crystal, space group, case, functional, remark, result, experiment
Al2SeS, P-6m2, -, r²SCAN+D3(BJ), -, calculated width of the largest electronic gap close to EF 1.525 eV; calculated highest occupied to lowest unoccupied eigenvalue gap 1.525 eV, -
AlTaO4, "Pbcn, No. 60", "neutral O vacancy defect (VO) (next to 1 Al and 2 Ta), 48-atom cell", HSE06@PBE, -, calculated width of the largest electronic gap close to EF 3.103 eV; calculated highest occupied to lowest unoccupied eigenvalue gap 1.543 eV, -
LaCl3, "P-3, No. 147", "S substitutional on Cl (SCl), 1 in 18", GGA-PBEsol, -, calculated width of the largest electronic gap close to EF 2.506 eV; calculated highest occupied to lowest unoccupied eigenvalue gap 0.569 eV, undoped LaCl3 (P63/m): band gap = 7.0 eV
YNbO4, "P2/c, No. 13", -, GGA-PBEsol, -, calculated width of the largest electronic gap close to EF 3.422 eV; calculated highest occupied to lowest unoccupied eigenvalue gap 3.422 eV, "YNbO4 (monoclinic fergusonite, C2/c): band gap = 4.55 eV (powder, UV-vis diffuse reflectance)"
Mg4ZnO5, "R-3m, No. 166", "Cd substitutional on Mg (CdMg) (site 2 of 2), 1 in 16", HSE, -, calculated width of the largest electronic gap close to EF 4.383 eV; calculated highest occupied to lowest unoccupied eigenvalue gap 4.383 eV, -
Hg3Zn2CdS3Se3, "P31m, No. 157", "neutral Hg-on-Se antisite (HgSe), 36-atom cell", PBE0, -, calculated width of the largest electronic gap close to EF 1.356 eV; calculated highest occupied to lowest unoccupied eigenvalue gap 1.356 eV, -
LiH2N, "Fddd, No. 70", "Si substitutional on N (SiN), 25% Si", PBEsol+D3(BJ), -, calculated width of the largest electronic gap close to EF 0.873 eV; calculated highest occupied to lowest unoccupied eigenvalue gap 0.364 eV, -
Mg2ZnO3, "I4/mmm, No. 139", "F substitutional on O (FO) (next to 2 Mg and 4 Zn), 1 in 15", MS2, -, calculated width of the largest electronic gap close to EF 2.357 eV; calculated highest occupied to lowest unoccupied eigenvalue gap 0.000 eV, -
Ge3SiO8, P2/m, "In substituting for Si, 1 in 4", GGA-PBE, -, calculated width of the largest electronic gap close to EF 1.600 eV; calculated highest occupied to lowest unoccupied eigenvalue gap 0.000 eV, -
In5P4As, "Cm, No. 8", -, PBE0, -, calculated width of the largest electronic gap close to EF 1.483 eV; calculated highest occupied to lowest unoccupied eigenvalue gap 1.483 eV, -
CaIn2O4, Fd-3m, -, PBE0@PBE, -, calculated width of the largest electronic gap close to EF 4.294 eV; calculated highest occupied to lowest unoccupied eigenvalue gap 4.294 eV, "CaIn2O4 (orthorhombic, Pnma): band gap = 3.88 eV (powder, diffuse reflectance)"
Mo2SeTe3, "P-3m1, No. 164", "neutral O interstitial defect (O_i), 36-atom cell", HSE, -, calculated width of the largest electronic gap close to EF 0.571 eV; calculated highest occupied to lowest unoccupied eigenvalue gap 0.571 eV, -
Ge2Si5, "R3m, No. 160", "B substitutional on Si (BSi) (site 4 of 10), 1 in 30", GFN1-xTB (tight binding), -, calculated width of the largest electronic gap close to EF 0.307 eV; calculated highest occupied to lowest unoccupied eigenvalue gap 0.000 eV, -
zinc-blende GaAs, "F-43m, No. 216", "Si substitutional on Ga (SiGa), 1 in 16", RPBE, -, calculated width of the largest electronic gap close to EF 0.722 eV; calculated highest occupied to lowest unoccupied eigenvalue gap 0.000 eV, "undoped GaAs (sphalerite, F-43m): band gap = 1.43 eV (at Γ)"
CdZn5O6, "P3m1, No. 156", -, vdW-DF-C09, -, calculated width of the largest electronic gap close to EF 0.249 eV; calculated highest occupied to lowest unoccupied eigenvalue gap 0.249 eV, -
MgZn2O3, "Cmc2_1, No. 36", "N substitutional on O (NO) (next to 2 Mg and 2 Zn), 16.7% N", GGA-PBE, -, calculated width of the largest electronic gap close to EF 1.335 eV; calculated highest occupied to lowest unoccupied eigenvalue gap 0.000 eV, "MgZn2O3 (alloy, P63mc): band gap = 3.99 eV (film, optical transmission)"
SnGeO4, "Cmmm, No. 65", -, HSEsol, -, calculated width of the largest electronic gap close to EF 2.282 eV; calculated highest occupied to lowest unoccupied eigenvalue gap 2.282 eV, -
ZnSnO3, R3c, "Ta substituting for Sn, 1 in 8", GGA-PBE, -, calculated width of the largest electronic gap close to EF 1.246 eV; calculated highest occupied to lowest unoccupied eigenvalue gap 0.000 eV, undoped ZnSnO3 (R3c): band gap = 3.4 eV
monoclinic HfO2, -, "neutral O interstitial (O_i), 24-atom cell", HSE06@PBE, -, calculated width of the largest electronic gap close to EF 5.726 eV; calculated highest occupied to lowest unoccupied eigenvalue gap 5.726 eV, "undoped HfO2 (monoclinic, P21/c): band gap = 5.7 eV"
MgH2O2, -, isolated sheet, WC, -, calculated width of the largest electronic gap close to EF 3.361 eV; calculated highest occupied to lowest unoccupied eigenvalue gap 3.361 eV, -
Li2Se, "Immm, No. 71", "neutral Cu interstitial defect (Cu_i), under +0.5% of biaxial strain in the (110) plane, 24-atom cell", LDA, -, calculated width of the largest electronic gap close to EF 0.716 eV; calculated highest occupied to lowest unoccupied eigenvalue gap 0.000 eV, -
YInV2O8, "I-4, No. 82", "neutral vanadium vacancy defect (Va_V) (site 1 of 2), 24-atom cell", GGA-PBEsol, doubtful, calculated width of the largest electronic gap close to EF 0.999 eV, -
Mg2Zn3S5, "Cm, No. 8", "neutral Zn-on-Mg antisite (ZnMg) (site 2 of 2), 30-atom cell", HSE06@PBE, -, calculated width of the largest electronic gap close to EF 3.520 eV; calculated highest occupied to lowest unoccupied eigenvalue gap 3.520 eV, -
rock-salt SrTe, -, "neutral Te vacancy defect (VTe), 32-atom cell", r²SCAN, -, calculated width of the largest electronic gap close to EF 1.794 eV; calculated highest occupied to lowest unoccupied eigenvalue gap 0.358 eV, undoped SrTe (Fm-3m): smallest direct gap = 3.6 eV (optical spectroscopy)
Ga2BiSe4, "P4/nnc, No. 126", "neutral Ga vacancy defect (VGa) (site 1 of 2), 28-atom cell", optB86b-vdW, "doubtful: the moment doesn't fit the electron count, so bands are partly filled on this k-mesh", calculated width of the largest electronic gap close to EF 0.589 eV; calculated highest occupied to lowest unoccupied eigenvalue gap 0.000 eV, -
Hf3SnO8, "P-43m, No. 215", "neutral Cu interstitial defect (Cu_i), 24-atom cell", GGA-PBE, -, calculated width of the largest electronic gap close to EF 0.812 eV; calculated highest occupied to lowest unoccupied eigenvalue gap 0.000 eV, -
Cu2GaAlO4, "P-3m1, No. 164", "neutral O vacancy defect (VO) (next to 3 Al and 1 Cu), 32-atom cell", GGA-PBEsol, -, calculated width of the largest electronic gap close to EF 1.275 eV; calculated highest occupied to lowest unoccupied eigenvalue gap 1.275 eV, "undoped CuAl0.5Ga0.5O2 (alloy, R-3m): band gap = 2.84 eV (optical absorption)"
InGaSe2, -, "neutral Se vacancy defect (VSe) (next to 1 Ga and 2 In) in a sheet, 48-atom cell", HSE03, -, calculated width of the largest electronic gap close to EF 1.924 eV; calculated highest occupied to lowest unoccupied eigenvalue gap 1.924 eV, -
rutile-type ZrO2, -, "N substitutional on O (NO), 1 in 16", PBE0, doubtful, calculated width of the largest electronic gap close to EF 3.361 eV, undoped ZrO2 (phase not stated): band gap = 5.7 eV (approximate)
cubic Li2S, -, "Cl substitutional on S (ClS), 7.69% Cl", r²SCAN, -, calculated width of the largest electronic gap close to EF 3.899 eV; calculated highest occupied to lowest unoccupied eigenvalue gap 0.000 eV, -
Al6As2PSb3, P31m, "Se substituting for Sb, 5.56% Se", GGA-PBEsol, -, calculated width of the largest electronic gap close to EF 0.322 eV; calculated highest occupied to lowest unoccupied eigenvalue gap 0.000 eV, -
Zr3GeO8, "Cmmm, No. 65", "N substitutional on O (NO) (site 2 of 3), 1 in 16", GGA-PBEsol, -, calculated width of the largest electronic gap close to EF 1.199 eV; calculated highest occupied to lowest unoccupied eigenvalue gap 0.621 eV, -